Simulation summary

According to GGA-PBEsol, tetragonal Ge2SiN4 (I-42d) (+1% biaxial strain in the (001) plane) (remark: doubtful) has a reciprocal of the direction-averaged inverse hole effective mass of 1.452 m₀.
According to GGA-PBE, monoclinic MoNbAl4 (P2) (at 2.5 GPa) has an average volume per atom of 15.9 Å³/atom.
At the revPBE level, tetragonal Mg2PdZn (P4/mmm) (+1% uniaxial strain along [001]) shows an average DOS within approximately ±0.2 eV of the Fermi level of 0.316 states/eV per atom, a strain-induced change in total energy of 0.359 meV/atom and an applied uniaxial stress (σ > 0 for tension) of 0.611 GPa.
At the GGA-PBEsol level, monoclinic ScGa3O6 (Cm) (+3% biaxial strain in the (001) plane, other dimensions held) shows an average electron effective mass of 0.28 m₀.
According to GGA-PBE, monoclinic Zr3Si5C4Ge4 (Pm) has an average DOS within approximately ±0.4 eV of the Fermi level of 0.309 states/eV per atom.
According to rev-vdW-DF2, trigonal Sn5S4Se6 (P-3m1) has an enthalpy of formation of -0.40 eV atom⁻¹.
At the GGA-PBE level, tetragonal Pt2Cu (I4/mmm) shows a density of 17.39 g/cc, a nearest-neighbor distance averaged over all atoms of 2.670 Å, a lattice constant a of 2.762 Å, a cell parameter along the c axis of 11.36 Å and a mean distance between the platinum site and the 12 closest atoms of 2.752 Å.
According to PBE+D3(BJ), hexagonal SbVAs2F2 (P-6m2) (-1.5% biaxial strain in the (0001) plane) has a lattice strain Δd/d_0 of the (0001) planes of 0.537 %.
At the HSE06@PBE level, trigonal Mo2S3Se (P3m1) (+2.4% shear strain between [11-20] and [0001]) shows a computed band-gap energy of 1.16 eV. In experiments on Mo2S3Se (alloy, P63/mmc), the optical gap is 1.79 eV (1 layer, photoluminescence).
According to r²SCAN, trigonal In2AsSb (P3m1) (at 3 GPa) has an average volume per atom of 30.2 Å³/atom.
According to GGA-PBE, tetragonal CaPbTi2O6 (P4mm) (at 10 GPa) has a relative volume change of -13.41 %.
At the r²SCAN level, AuAg9InGe (Pm) shows an average DOS within approximately ±0.4 eV of the Fermi level of 0.280 states/eV per atom.
At the GGA-PBE level, cubic zirconium nitride shows an incompressibility of 250 GPa. In the lab, it shows a bulk modulus of 248 GPa.
According to GGA-PBE, orthorhombic W2MoC2Si (Amm2) (+6.75% shear strain between [001] and [010]) has a nearest-neighbor distance averaged over all atoms of 2.257 Å, a shortest W–neighbor distance in the first coordination shell of 2.189 Å and a maximum first-shell bond length around tungsten of 2.222 Å.
At the WC level, tetragonal Ni2GeSi (P4/mmm) shows an average DOS within approximately ±0.2 eV of the Fermi level of 0.558 states/eV per atom and a mean magnitude of the group velocity on the Fermi surface of 5.136 10⁵ m/s.
At the GGA-PBEsol level, NiCu2 (Fm-3m) (on the lattice of NiPt2) shows a magnetic moment of 0.00 Bohr magnetons per atom.